Q: What does PET-MAD-S 1.6 (machine-learned potential) give for SnSi3 (space group #187)?
A: The lowest ω_opt(Γ) (< 0 if imaginary) is 52.39 1/cm.

Q: What does vdW-DF3-opt1 give for CaSnPb3S5 (space group #44) (remark: doubtful: it includes the strain energy of another functional's geometry)?
A: The ΔH_mix relative to CaPb4S5 (Immm) and CaSn4S5 (Immm) is 3.714 meV/atom.

Q: What does DFT (PBEsol) give for TiV4W (space group #216)?
A: The V/N is 14 Å3/atom.

Q: What does hybrid DFT (HSE06) give for MgCd5S2Te4 (space group #156) (remark: without LO-TO splitting)?
A: The highest phonon wavenumber at q = 0 (without LO–TO splitting) is 363 1/cm.

Task: estimate the DFT (LDA) result for NdHI2 (space group #194).
Answer: net magnetic moment μ 0.8 μB/atom

Task: estimate the AM05 result for RhNiSb (space group #129).
Answer: V/N 15 Å3/atom

Q: What does PET-OMat-S (machine-learned potential) give for Fe2Zn3 (space group P-3m1)?
A: The modulus of rigidity (Hill average) is 23.19 GPa, the aggregate Young's modulus Y (VRH) is 64.00 GPa, the elastic tensor component C11 is 140.6 GPa, the elastic tensor component C12 is 99.51 GPa, the elastic tensor component C13 is 33.85 GPa and the elastic tensor component C33 is 185.0 GPa.

Q: What does HLE16 give for Al4P3As (space group #121)?
A: The theoretical minimum direct band gap is 2.772 eV.

Task: estimate the DFT (PBEsol) result for ScTlSSe (space group P-6m2).
Answer: Debye temperature from elastic constants 250.5 K

Task: estimate the DFT (r2SCAN) result for Ca4SnPbTe6 (space group #12).
Answer: theoretical E_gap 1.6 eV

Task: estimate the DFT (PBEsol) result for GeTiO4 (space group C2221).
Answer: lowest ω_opt(Γ) (< 0 if imaginary) -28.44 1/cm

Task: estimate the PET-OMat-S (machine-learned potential) result for VMoIrRh (space group Pmmm).
Answer: modulus of rigidity (Hill average) 126.3 GPa, aggregate Young's modulus Y (VRH) 325.3 GPa, Poisson's ratio ν_H in the Hill approximation 0.287, speed of sound (longitudinal, polycrystalline) 5.748 km/s, polycrystalline shear wave velocity 3.141 km/s and Debye temperature from elastic constants 429.4 K

Q: What does PET-OMat-S (machine-learned potential) give for KAuS2 (space group #127)?
A: The lowest ω_opt(Γ) (< 0 if imaginary) is 14.63 1/cm, the mean κ_lat (T = 300 K) is 3.258 W/m·K, the lattice contribution to the thermal conductivity normal to the c axis at 300 K is 0.556 W/m·K, the lattice thermal conductivity parallel to c (300 K) is 8.663 W/m·K and the lattice thermal conductivity (κ_xx + κ_yy + κ_zz)/3 at 300 K with one isotope per element is 3.299 W/m·K.

Task: estimate the DFT (PBEsol) result for CsAlS2 (space group #15) (under uniaxial strain of +2.4% in the [010] direction).
Answer: theoretical minimum direct band gap 3.423 eV

Q: What does WC give for BaMgAg (space group #139)?
A: The D(E) averaged from about 0.2 eV below to about 0.2 eV above E_F is 0.736 states/eV per atom.

Q: What does SCAN give for Ta2NbWC3 (space group #160) (remark: doubtful: it includes the strain energy of another functional's geometry)?
A: The heat of formation is -0.4 eV atom⁻¹.

When FeAs2 (Pnnm) is measured, the volume is 15.23 Å³/atom (diffraction).
Q: What does MACE-MPA-0 (machine-learned potential) give for löllingite (FeAs2)?
A: The V/N is 15 Å3/atom.

Q: What does DFT (r2SCAN) give for Mg2Co3Ga (space group #166) (+2% biaxial strain parallel to (0001)) (remark: without LO-TO splitting)?
A: The highest phonon wavenumber at q = 0 (without LO–TO splitting) is 319 1/cm.

Task: estimate the DFT (PBEsol) result for TaNbCu3Ru3 (space group #99).
Answer: lowest ω_opt(Γ) (< 0 if imaginary) 101.9 1/cm

Task: estimate the HISS result for CaZr2TeO8 (space group Cmmm).
Answer: theoretical minimum direct band gap 5.571 eV

Q: What does DFT (LDA) give for LuRu3B2 (space group #191)?
A: The D(E) averaged from about 0.2 eV below to about 0.2 eV above E_F is 0.612 states/eV per atom.

Task: estimate the HSE06+BSE result for RbO2Cl (space group #63) (under +1.8% shear between [001] and [100]).
Answer: exciton binding energy (lowest direct state) 3.399 eV and first bright exciton energy E_X 3.870 eV

Q: What does DFT (r2SCAN) give for BaLuTe2 (space group #166)?
A: The D(E) averaged from about 0.2 eV below to about 0.2 eV above E_F is 0.437 states/eV per atom, the mean Fermi velocity ⟨v_F⟩ is 5.962 10⁵ m/s, the polarization-averaged intraband plasma energy is 3.905 eV, the ω_p (basal plane) is 4.038 eV, the ħω_p,c is 3.623 eV and the (ρλ)_avg over directions is 22.21 10⁻¹⁶ Ω m².

In the lab, MgTe (F-43m) shows a band gap of 3.67 eV (2 K).
Task: estimate the PBEsol+SOC result for B3 MgTe.
Answer: theoretical E_gap 2.0 eV